CrV(P2O7)2 [P1]; r2SCAN+U+rVV10 (remark: the magnetic order is undecided); largest atomic magnetic moment: 2.40 Bohr magnetons; J$_{s}$: 0.14 T; E(lowest non-FM order) − E(FM): 1 meV per magnetic atom
monoclinic CaCuAs$_{2}$O$_{7}$ [P2$_{1}$/c]; r2SCAN meta-GGA; largest atomic magnetic moment: 0.70 Bohr magnetons; J$_{s}$: 0.00 T; E(lowest non-FM order) − E(FM): -13 meV per magnetic atom
tetragonal Ti$_{3}$P [P4$_{2}$/n]; r2SCAN meta-GGA; largest atomic magnetic moment: 0.34 Bohr magnetons; J$_{s}$: 0.00 T; magnitude of the spin polarisation P at the Fermi energy: 0.00 %; E(lowest non-FM order) − E(FM): -5 meV per magnetic atom
triclinic Cu$_{8}$Hg$_{3}$WSi$_{4}$Te$_{8}$Se$_{8}$ [P1]; r2SCANh; largest atomic magnetic moment: 0.97 Bohr magnetons; J$_{s}$: 0.03 T
triclinic La$_{17}$CrSn$_{6}$O$_{36}$ [P1]; r2SCAN meta-GGA (remark: the magnetic order is undecided); largest atomic magnetic moment: 2.33 Bohr magnetons; J$_{s}$: 0.03 T; E(lowest non-FM order) − E(FM): 0.0 meV per magnetic atom
Li3Nb4VO12 [P1]; r2SCAN meta-GGA; largest atomic magnetic moment: 1.84 Bohr magnetons; J$_{s}$: 0.11 T; magnitude of the spin polarisation P at the Fermi energy: 83 %; E(lowest non-FM order) − E(FM): 6 meV per magnetic atom
tetragonal Ti$_{2}$RhAl [I4/mmm]; r2SCAN meta-GGA; largest atomic magnetic moment: 0.58 Bohr magnetons; J$_{s}$: 0.00 T; magnitude of the spin polarisation P at the Fermi energy: 0.00 %
orthorhombic GdAuAl$_{2}$ [Cmcm]; r2SCAN meta-GGA; largest atomic magnetic moment: 7.16 Bohr magnetons; J$_{s}$: 0.00 T; magnitude of the spin polarisation P at the Fermi energy: 0.00 %; E(lowest non-FM order) − E(FM): -21 meV per magnetic atom
Tl2Mn2O7 [Fd-3m]; r2SCAN meta-GGA; largest atomic magnetic moment: 2.55 Bohr magnetons; J$_{s}$: 0.58 T; E(lowest non-FM order) − E(FM): 5 meV per magnetic atom [expt.: ordered moment = 2.907 μB (for Mn, neutron powder diffraction), saturation magnetisation = 0.4 T]
hexagonal BaSrCo$_{2}$O$_{6}$ [P-6m2]; r2SCAN meta-GGA (remark: the magnetic order is undecided); largest atomic magnetic moment: 0.76 Bohr magnetons; J$_{s}$: 0.19 T; magnitude of the spin polarisation P at the Fermi energy: 100 %; E(lowest non-FM order) − E(FM): 4 meV per magnetic atom
tetragonal LuNbSi [P4/nmm]; r2SCAN meta-GGA (remark: the magnetic order is undecided); largest atomic magnetic moment: 0.17 Bohr magnetons; J$_{s}$: 0.12 T; magnitude of the spin polarisation P at the Fermi energy: 18 %; E(lowest non-FM order) − E(FM): 2 meV per magnetic atom
tetragonal Sc$_{4}$FeAl$_{3}$ [P4/mmm]; r2SCAN meta-GGA (remark: the magnetic order is undecided); largest atomic magnetic moment: 2.25 Bohr magnetons; J$_{s}$: 0.08 T; magnitude of the spin polarisation P at the Fermi energy: 17 %; E(lowest non-FM order) − E(FM): 2 meV per magnetic atom
triclinic Hg$_{7}$Cd$_{8}$IrSe$_{8}$S$_{8}$ [P1]; r2SCAN+rVV10; largest atomic magnetic moment: 1.24 Bohr magnetons; J$_{s}$: 0.00 T; magnitude of the spin polarisation P at the Fermi energy: 0.00 %; E(lowest non-FM order) − E(FM): -31 meV per magnetic atom
monoclinic Ca$_{2}$VO$_{3}$ [C2/m]; HSE06 hybrid DFT; largest atomic magnetic moment: 2.27 Bohr magnetons; J$_{s}$: 0.00 T; E(lowest non-FM order) − E(FM): -88 meV per magnetic atom
triclinic Ga$_{24}$RuB$_{7}$N$_{32}$ [P1]; r2SCAN meta-GGA (remark: the magnetic order is undecided); largest atomic magnetic moment: 0.56 Bohr magnetons; J$_{s}$: 0.02 T; E(lowest non-FM order) − E(FM): 0.0 meV per magnetic atom
rhombohedral Zn$_{7}$Ni$_{8}$FeO$_{16}$ [R-3m]; r2SCAN+U; largest atomic magnetic moment: 3.44 Bohr magnetons; J$_{s}$: 0.00 T; E(lowest non-FM order) − E(FM): -21 meV per magnetic atom
orthorhombic ordered Hf$_{2.5}$Zr$_{2.5}$Ga$_{3}$ [Amm2]; r2SCAN meta-GGA (remark: the magnetic order is undecided); largest atomic magnetic moment: 0.15 Bohr magnetons; J$_{s}$: 0.05 T; magnitude of the spin polarisation P at the Fermi energy: 0.00 %
hexagonal HfCoGa [P-62m]; r2SCAN meta-GGA (remark: the magnetic order is undecided); largest atomic magnetic moment: 0.90 Bohr magnetons; J$_{s}$: 0.07 T; magnitude of the spin polarisation P at the Fermi energy: 0.00 %; E(lowest non-FM order) − E(FM): -19 meV per magnetic atom
FeAl31Bi16Sb16 [C2]; r2SCAN+rVV10; largest atomic magnetic moment: 3.49 Bohr magnetons; J$_{s}$: 0.00 T; E(lowest non-FM order) − E(FM): -13 meV per magnetic atom
trigonal GdAl$_{2}$Ge$_{2}$ [P-3m1]; r2SCAN meta-GGA (remark: the magnetic order is undecided); largest atomic magnetic moment: 7.09 Bohr magnetons; J$_{s}$: 0.80 T; magnitude of the spin polarisation P at the Fermi energy: 7 %; E(lowest non-FM order) − E(FM): 1 meV per magnetic atom
orthorhombic Fe$_{2}$GeO$_{4}$ [Pnma]; r2SCAN+U; largest atomic magnetic moment: 3.47 Bohr magnetons; J$_{s}$: 0.00 T; E(lowest non-FM order) − E(FM): -18 meV per magnetic atom [expt.: Fe2GeO4 (Fd-3m): ordered moment = 3 μB (for Fe, give or take 0.1, in a non-coplanar order with six propagation vectors, by neutron diffraction, on a single crystal)]
AgZn16Si15O48 [P1]; r2SCAN meta-GGA (remark: the magnetic order is undecided); largest atomic magnetic moment: 0.43 Bohr magnetons; J$_{s}$: 0.01 T; E(lowest non-FM order) − E(FM): 0.0 meV per magnetic atom
hexagonal Ti$_{4}$AgC$_{3}$ [P6$_{3}$/mmc]; r2SCAN meta-GGA (remark: the magnetic order is undecided); largest atomic magnetic moment: 0.05 Bohr magnetons; J$_{s}$: 0.03 T; magnitude of the spin polarisation P at the Fermi energy: 15 %; E(lowest non-FM order) − E(FM): 1 meV per magnetic atom
orthorhombic TiNbO$_{4}$ [Cmmm]; r2SCAN meta-GGA; largest atomic magnetic moment: 0.29 Bohr magnetons; J$_{s}$: 0.15 T; magnitude of the spin polarisation P at the Fermi energy: 72 %; E(lowest non-FM order) − E(FM): 11 meV per magnetic atom